DFT results

With r2SCAN+rVV10, we obtain for GST124 [R3m] (uniaxially strained by +3% along [11-20]) a volume of 31.9 Å³ per atom.
With DFT-PBEsol, we obtain for LiBiTi2O6 [Pmm2] a volume of 13.0 Å³ per atom.
With r2SCAN+rVV10, we obtain for AgPd [P4/mmm] (SL with (m, n) = (3, 3)) a volume of 15.7 Å³ per atom.
With HSE03, we obtain for Nb4Rh4Sn3Sb [P-43m] (-1% biaxial strain in the (111) plane) a volume of 19.1 Å³ per atom.
With DFT-PBEsol, we obtain for PtMn [P4/mmm] (+1.6% uniaxial strain along [001]) a volume of 14.0 Å³ per atom. As measured, unstrained PtMn (P4/mmm) has a volume of 14.66 Å³/atom (diffraction).
Calculations on LaHSe2 [P2_1/m] with DFT-PBEsol yield a volume of 24.0 Å³ per atom.
With vdW-DF-cx, we obtain for NaCu2PSe4 [I-42m] a volume of 22.4 Å³ per atom.
Calculations on LaCu3Al2 [P6/mmm] with r2SCAN+SOC yield a volume of 16.8 Å³ per atom.
With DFT (LDA), we obtain for dreyerite (BVO) a volume of 13.9 Å³ per atom. Experimentally, it has a volume of 14.63 Å³/atom (diffraction).
Calculations on BSe [R-3m] (+1.6% biaxial strain in the (0001) plane) with r2SCAN+D4 yield a volume of 16.7 Å³ per atom.
Calculations on LaAuGa2 [R-3m] (-3% biaxial strain in the (0001) plane) with r2SCAN+SOC yield a volume of 21.5 Å³ per atom.
Calculations on ordered InSb0.5P0.5 [P-4m2] with WC yield a volume of 29.8 Å³ per atom.
With EAM (force field), we obtain for TaMo2 [P4/nmm] a volume of 16.3 Å³ per atom.
Calculations on Mg4Au2In [R-3m] with BEEF-vdW yield a volume of 21.5 Å³ per atom.
With DFT-r2SCAN, we obtain for Y3LuAg2O4 [Amm2] a volume of 17.9 Å³ per atom.
With DFT-HSE06, we obtain for TaZrC2 [R3m] a volume of 12.1 Å³ per atom.
With DFT-HSE06, we obtain for FeGa [Cmcm] (remark: not the ground state) a volume of 14.2 Å³ per atom. As measured, FeGa (R-3m) has a volume of 13.33 Å³/atom (diffraction).
With DFT-PBEsol, we obtain for NbWMo4 [Cmm2] a volume of 15.7 Å³ per atom.
Calculations on CrPt2 [Immm] with SG4 (remark: not the ground state; doubtful) yield a volume of 13.7 Å³ per atom.
Calculations on CaLa2SnN [P4/mmm] with DFT-r2SCAN yield a volume of 25.7 Å³ per atom.
With DFT-r2SCAN, we obtain for MgAgAs [P4/nmm] a volume of 19.0 Å³ per atom. In experiments on MgAgAs (F-43m), the volume is 20.25 Å³/atom (diffraction).
Calculations on α-gallium(III) oxide [R-3c] with MACE-MPA-0 (machine-learned potential) yield a volume of 10.0 Å³ per atom. Experiment gives Ga2O3 (C2/m) a volume of 10.44 Å³/atom (273 K, diffraction).
With CAM-B3LYP, we obtain for Sr3Ag2Mg2P4 [P-3m1] (ε_biax = -1% in the (10-10) plane) a volume of 23.2 Å³ per atom.
Calculations on Mg2LuAg [F-43m] with optPBE-vdW yield a volume of 21.7 Å³ per atom.